Formula	Space group	Case	observed	Theory	Remark	E<sub>vac</sub> − E<sub>F</sub> [eV]
Ga<sub>5</sub>Co<sub>6</sub>Ge	#65	(010) slab, slab thickness = 6.0 Å	-	DFT (PBEsol)	-	4.96
perovskite IrSrO<sub>3</sub>	#62	(100) slab, slab thickness = 8.4 Å	IrSrO3 (orthorhombic perovskite, Pnma): work function 5.3 eV (film, XPS secondary electron cut-off)	DFT (PBEsol)	doubtful: the cells may differ in a second way, such as a distortion that only some of them made, so their differences needn't come from the stated change	4.50
NiBiSe	P213	(001) surface, 9.2 Å film	-	HISS	-	4.64
IrTi	#63	(010) slab, slab thickness = 4.1 Å	-	DFT (PBEsol)	-	4.40
Fe<sub>2</sub>WV	-	thin film exposing the (110) face, slab thickness of about 8 Å	-	HSE12s	-	4.71
Ti3Ga	Pmmn	(100) surface, 6.9 Å film	-	HSE06 hybrid DFT	-	4.44
YbB<sub>6</sub>	#221	(110) slab, slab thickness = 8.7 Å	YbB6 (Pm-3m): work function 3.13 eV (thermionic emission)	DFT (PBEsol)	-	5.22
Rh2Pd	P-3m1	(0001) surface, 6.6 Å film	-	r2SCAN+SOC	-	5.19
Zn<sub>3</sub>Ni<sub>2</sub>IrZr<sub>3</sub>	#189	(10-10) slab, slab thickness = 12.2 Å	-	HSE06 hybrid DFT	-	3.79
HfBiTe	R-3m	sheet, 4 layers	-	rev-vdW-DF2	-	4.96
NbTi	#129	(110) slab, slab thickness = 4.6 Å	-	DFT (PBEsol)	-	4.46
Sn<sub>6</sub>AuPdSb<sub>2</sub>	-	thin film exposing the (100) face, ~12 Å thick, indexed on the ordered crystal's axes, outermost Sn replaced by In	-	HSE06 hybrid DFT	doubtful: the cells may differ in a second way, such as a distortion that only some of them made, so their differences needn't come from the stated change	4.05
NiIrScY	#216	(110) slab, slab thickness = 11.6 Å	-	rev-vdW-DF2	-	3.72
Ca4YIn5	P4/mmm	(110) surface, 10.7 Å film	-	DFT (PBEsol)	-	3.33
SnAg<sub>5</sub>Se<sub>6</sub>	#12	(010) slab, slab thickness = 5.8 Å	-	DFT-LDA	-	5.07
ordered W<sub>0.6</sub>Mo<sub>0.4</sub>	#166	(0001) slab, slab thickness = 13.6 Å	-	r2SCAN meta-GGA	-	4.23